Computed values

FeRuO₃F₂ (space group C2) | r2SCAN | formation energy per atom: -1.64 eV per atom
Na₂Te (space group Fm3̄m) | HSE06 | formation energy per atom: -1.06 eV per atom; vs expt.: formation enthalpy -351.3 kJ/mol (298 K)
Hf5Ir3 (space group P63/mcm) | PBE | formation energy per atom: -0.77 eV per atom
ScS (space group P63/mmc) | r2SCAN | formation energy per atom: -2.06 eV per atom; vs expt.: ScS (Fm-3m): formation enthalpy -413 kJ/mol (powder, 298 K, mass-loss Knudsen effusion)
Pb₂FeReO₆ (space group Imma) | r2SCAN+U | formation energy per atom: -1.55 eV per atom
perovskite YTiO₃ (space group Pnma) | r2SCAN+rVV10 | formation energy per atom: -3.60 eV per atom
GdBi₂O₄I (space group P4/mmm) | r2SCAN+rVV10 | formation energy per atom: -2.12 eV per atom
SrMn₃O₆ (space group R3) | r2SCAN | formation energy per atom: -2.30 eV per atom
TaZnAl (space group Imma) | r2SCAN | formation energy per atom: -0.33 eV per atom
Na₃TlF₆ (space group C2/m) | r2SCAN | formation energy per atom: -2.56 eV per atom
LaTaO₄ (space group P2₁/m) | HSE06 | formation energy per atom: -3.23 eV per atom
hcp Li (space group P63/mmc) | r2SCAN | formation energy per atom: 0.00 eV per atom
NaLaCu₂P₂ (space group P3̄m1) | r2SCAN | formation energy per atom: -0.83 eV per atom
BaAl₂Te₄ (space group P4/nbm) | r2SCAN+rVV10 | formation energy per atom: -1.06 eV per atom
LiZnAl4As5 (space group I-4) | r2SCAN | formation energy per atom: -0.59 eV per atom
Na₂SiSe₃ (space group Cc) | r2SCAN | formation energy per atom: -0.99 eV per atom
NaTeO₂Cl (space group Cmcm) | r2SCAN+U | formation energy per atom: -1.52 eV per atom
SrLaCoTiO6 (space group R-3) | r2SCAN+U | formation energy per atom: -3.01 eV per atom
PbSn2Br6 (space group R-3) | r2SCAN+rVV10 | formation energy per atom: -0.86 eV per atom
Th3Co2Si7 (space group Cmmm) | r2SCAN | formation energy per atom: -0.62 eV per atom
KTcO(PO₄) (space group C2/c) | r2SCAN | formation energy per atom: -2.12 eV per atom
NiMn2GeO6 (space group R-3) | r2SCAN+rVV10 | formation energy per atom: -1.88 eV per atom
Fe₃CoP₈ (space group P2/m) | r2SCAN | formation energy per atom: -0.44 eV per atom
YAc₃Te₆ (space group P2₁/m) | r2SCAN+rVV10 | formation energy per atom: -1.85 eV per atom
Bi₄Th₃O₈S₄ (space group I4/mmm) | r2SCAN+rVV10 | formation energy per atom: -2.41 eV per atom
Lu₄O₅S (space group P2/m) | r2SCAN | formation energy per atom: -3.57 eV per atom
VTcI₆ (space group P4₂/m) | r2SCAN+rVV10 | formation energy per atom: -0.47 eV per atom
RuBeAl₂ (space group Fm3̄m) | r2SCAN | formation energy per atom: -0.30 eV per atom
YNiAl₂Si (space group Cmmm) | r2SCAN | formation energy per atom: -0.57 eV per atom
Na₃Te (space group Pm3̄m) | PBE | formation energy per atom: -0.53 eV per atom
Rb3CuO3 (space group P63/m) | r2SCAN | formation energy per atom: -1.13 eV per atom
LuCuMg₃S₅ (space group Imm2) | r2SCAN | formation energy per atom: -1.55 eV per atom